First-principles data

BiHgRb2 (space group Cmcm) was studied in MACE-MPA-0 (machine-learned potential) (remark: doubtful: it relaxed to a cell whose proportions differ from the given one's by over 8%), where its lowest optical phonon at the zone centre (negative if imaginary) equals -25.47 cm⁻¹.
Within DFT (PBEsol), magnesium monosulfide (space group P4_2/mnm) (remark: without LO-TO splitting) is found to have a highest zone-center phonon of 364 cm-1. Experimentally, MgS (Fm-3m) has a highest zone-centre phonon of 240 cm⁻¹ (infrared spectroscopy).